PBE predicts that niobium monoarsenide (space group I41md, No. 109) has a volume per atom of 17.7 Å^3/atom. When it is measured, the volume is 17.39 Å³/atom (diffraction).

PET-OMat-S+D3(BJ) (machine-learned potential) gives ordered W0.5Mo0.5Se2 (space group C2/m, No. 12) a volume per atom of 19.9 Å^3/atom.

MEAM (force field) predicts that CoPd (space group P-6m2, No. 187) has a volume per atom of 13.2 Å^3/atom.

PBE+D3(BJ) predicts that ScSbSe2Te (space group R3m, No. 160) has a volume per atom of 26.6 Å^3/atom.

PET-OMAD-S (machine-learned potential) gives ordered InP0.5Sb0.5 (space group R-3m, No. 166) a volume per atom of 23.8 Å^3/atom.

MACE-MPA-0 (machine-learned potential) predicts that MnCo3PtNi3 (space group P-4m2, No. 115) has a volume per atom of 11.8 Å^3/atom.

MACE-MPA-0 (machine-learned potential) predicts that Sc2InN3 (space group C2/m, No. 12) has a volume per atom of 11.9 Å^3/atom.

r2SCAN predicts that In4Al2B2Sb3As5 (space group Amm2, No. 38) has a volume per atom of 25.0 Å^3/atom.

PBE+D3(BJ) predicts that InSb3Se2Te4 (space group Pm, No. 6) has a volume per atom of 29.2 Å^3/atom.

r2SCAN gives InW (space group Pm-3m) a volume per atom of 17.8 Å^3/atom.

PBE+D3(BJ) gives niobium(IV) sulfide (space group Cm, No. 8) a volume per atom of 18.5 Å^3/atom.

SevenNet-l3i5 (machine-learned potential) gives Ga3Al2P5 (space group R3m) a volume per atom of 20.8 Å^3/atom.

SevenNet-0 (machine-learned potential) predicts that Ba3Sn2RuO9 (space group P-3m1, No. 164) has a volume per atom of 14.4 Å^3/atom.

EAM (force field) gives W3Ag2 (space group Fmmm, No. 69) a volume per atom of 16.8 Å^3/atom.

MACE-MPA-0+D3(BJ) (machine-learned potential) gives SnSiO4 (space group C2221) a volume per atom of 16.0 Å^3/atom.

PBEsol predicts that ZrWN2O2 (space group Pc, No. 7) has a volume per atom of 10.9 Å^3/atom.